First-principles data

We ran r2SCAN on Al/Ga site exchange in ordered Ga0.5Al1.5O3 (space group R-3, No. 148) (charge: 0) and found that its energy to exchange two nearby atoms is -0.04 eV.

We ran HSE06 on the (001) surface of BeSiAsP (space group I212121) (ending in half a plane of As over BeSi, from the bulk band edges) and found that its ionization potential is 6.02 eV.

We ran r2SCAN with HSE06 band edges on La2Ta3O8S2 (space group Pnnm, No. 58) (remark: only lower bounds) and found that its p type limit above valence band is 0.26 eV and its n type limit below conduction band is 0.14 eV.

We ran r2SCAN on NbMn2 Laves phase(0001) (half a layer of Mn termination above Nb) and found that its surface energy is 2.68 J/m².

When the (0001) surface of BaMg2FeH8 (space group P-3m1) (ending in 3 H over Mg, from the bulk band edges) is calculated with r2SCAN, the electron affinity is 2.51 eV.

We ran r2SCAN+rVV10 with HSE06 band edges on the Sc_Mo defect in molybdenite (MoS2) (space group P6_3/mmc, No. 194) (in the growth that favours it most) (remark: further charges may be stable) and found that its formation energy with Fermi level at valence band top (charge +1) is 3.31 eV, its formation energy with Fermi level at valence band top (charge 0) is 2.80 eV, its formation energy with Fermi level at valence band top (charge -1) is 2.97 eV and its formation energy with Fermi level at valence band top (charge -2) is 3.90 eV.

When the Sr_Cs defect in Cs2GeCl6 (space group Fm-3m, No. 225) is calculated with r2SCAN+rVV10 with HSE06 band edges (remark: further charges may be stable), the unpaired electrons (charge +1) is 0.00 and the unpaired electrons (charge 0) is 1.

When V5S8 (space group C2/m, No. 12) is calculated with r2SCAN, the nearest neighbours (V–S) is 2.30 Å.

We ran r2SCAN on Au2Ga2Sn(10-11) (space group P6_3/mmc, No. 194) (Ga termination above GaSn) and found that its work function is 4.40 eV.

We ran r2SCAN with HSE06 band edges on La vacancy in LaTaO4 (space group Cmc21) (in the growth that favours it most) (remark: further charges may be stable; The perfect crystal gains by a distortion that a defect or a carrier set off in the larger supercell, so it is probably unstable at 0 K, and these numbers are for the undistorted form) and found that its formation energy with Fermi level at valence band top (charge -3) is 9.31 eV.

Experiment gives LaLuO3 (Pnma) an optical gap of 5.6 eV (at an unstated temperature, on a single crystal). We ran r2SCAN on orthorhombic LaLuO3 and found that its computed band gap is 4.65 eV.

When the Ca_Zr defect in ordered CaHf0.5Zr0.5O3 (space group P2_1/c, No. 14) is calculated with r2SCAN with HSE06 band edges (remark: further charges may be stable), the transition level above valence band (-1/-2) is 1.36 eV and the transition level below conduction band (-1/-2) is 4.49 eV.